Computed values

At the HSE06 hybrid DFT level, ordered Cd<sub>0.5</sub>Zn<sub>0.5</sub>O in P4<sub>1</sub>2<sub>1</sub>2 shows a calculated least direct gap of 1.62 eV, a calculated band gap with spin-orbit coupling of 1.62 eV, a density of 6.00 g/cm³ and an energy above competing phases of 35 meV/atom.
According to HSE06 hybrid DFT, Ac<sub>4</sub>Pd<sub>2</sub>ThTe<sub>8</sub> in I-4 has a calculated least direct gap of 1.60 eV.
At the HSE06 hybrid DFT level, SiC in Pmc21 shows a calculated least direct gap of 3.22 eV. Experimentally, SiC (3C, F-43m) has a smallest direct gap of 6.0 eV (298 K).
According to r²SCAN+rVV10, KTl<sub>3</sub>F<sub>4</sub> in P4/nmm has a calculated least direct gap of 3.35 eV.
According to HSE06 hybrid DFT, Rb<sub>2</sub>SrO<sub>2</sub> in Pbcn has a calculated least direct gap of 2.95 eV, a calculated band gap with spin-orbit coupling of 2.94 eV and a density of 3.97 g/cm³.
At the HSE06 hybrid DFT level, Sc<sub>2</sub>HfPt<sub>3</sub>SnSb<sub>2</sub> in I-4m2 shows a calculated least direct gap of 1.08 eV and a calculated band gap with spin-orbit coupling of 0.89 eV.
At the HSE06 hybrid DFT level, ZnSbO3F in Pca21 shows a calculated least direct gap of 2.28 eV and a calculated band gap with spin-orbit coupling of 2.29 eV.
At the HSE06 hybrid DFT level, TlGeS in P-3m1 shows a calculated least direct gap of 0.38 eV.
At the HSE06 hybrid DFT level, Rb<sub>2</sub>TlAs<sub>2</sub>Cl<sub>9</sub> in P-3m1 shows a calculated least direct gap of 3.07 eV.
At the HSE06 hybrid DFT level, MgAl<sub>3</sub>GeAsTe<sub>2</sub> in P2<sub>1</sub> shows a calculated least direct gap of 1.70 eV, a density of 3.87 g/cm³ and an energy above competing phases of 55 meV/atom.
According to HSE06 hybrid DFT, SrBON in R3c has a calculated least direct gap of 4.74 eV, a calculated band gap with spin-orbit coupling of 4.73 eV, a density of 4.13 g/cm³ and an energy above competing phases of 25 meV/atom.
According to HSE06 hybrid DFT, Rb<sub>3</sub>PbLa<sub>4</sub>Ta<sub>5</sub>O<sub>21</sub> in P2<sub>1</sub>/m has a calculated least direct gap of 5.10 eV.
At the HSE06 hybrid DFT level, BaAg2GeS4 in I-42m shows a calculated least direct gap of 2.23 eV, a calculated band gap with spin-orbit coupling of 1.70 eV, a density of 4.81 g/cm³ and an energy above competing phases of -44 meV/atom. Experimentally, it has a band gap of 2.02 eV (powder, UV-Vis-NIR diffuse reflectance) and a density of 4.898 g/cm³ (tetragonal, calculated from X-ray cell).
At the HSE06+D3 level, Cd<sub>5</sub>Zn(SH)S<sub>5</sub>Cl in Cmc2<sub>1</sub> shows a calculated least direct gap of 2.41 eV, a calculated band gap with spin-orbit coupling of 2.41 eV, a density of 4.61 g/cm³ and an energy above competing phases of 19 meV/atom.
According to HSE06 hybrid DFT, ordered K<sub>0.5</sub>Na<sub>0.5</sub>AlSiTeSe<sub>3</sub> in P1 has a calculated least direct gap of 2.62 eV and a calculated band gap with spin-orbit coupling of 2.62 eV.
At the HSE06 hybrid DFT level, Cs<sub>4</sub>HfSeS<sub>3</sub> in P-43n shows a calculated least direct gap of 4.01 eV and a calculated band gap with spin-orbit coupling of 3.96 eV.
At the r2SCAN meta-GGA level, U3Ni3As4 in I-43d shows a calculated least direct gap of 0.47 eV.
According to HSE06 hybrid DFT, Ba<sub>3</sub>Ge<sub>4</sub>Te in R3c has a calculated least direct gap of 1.70 eV and a calculated band gap with spin-orbit coupling of 1.68 eV.
According to HSE06 hybrid DFT, Ac<sub>2</sub>ScAlO<sub>6</sub> in R-3 has a calculated least direct gap of 5.79 eV and a calculated band gap with spin-orbit coupling of 5.68 eV.
According to HSE06 hybrid DFT, ZnBe<sub>4</sub>O<sub>5</sub> in P2<sub>1</sub> has a calculated least direct gap of 6.82 eV.
At the HSE06 hybrid DFT level, HgBe<sub>2</sub>Te<sub>3</sub> in Imm2 shows a calculated least direct gap of 2.10 eV and a calculated band gap with spin-orbit coupling of 1.68 eV.
At the HSEsol level, Cu<sub>3</sub>GaP<sub>2</sub> in I-42d shows a calculated least direct gap of 0.50 eV, a calculated band gap with spin-orbit coupling of 0.07 eV, a density of 6.22 g/cm³ and an energy above competing phases of 121 meV/atom.
At the HSE06 hybrid DFT level, AgCu<sub>2</sub>VTe<sub>4</sub> in P-42m shows a calculated least direct gap of 1.31 eV.
At the HSE06 hybrid DFT level, Li2MgHfZrN4 in R3m shows a calculated least direct gap of 3.24 eV and a calculated band gap with spin-orbit coupling of 2.37 eV.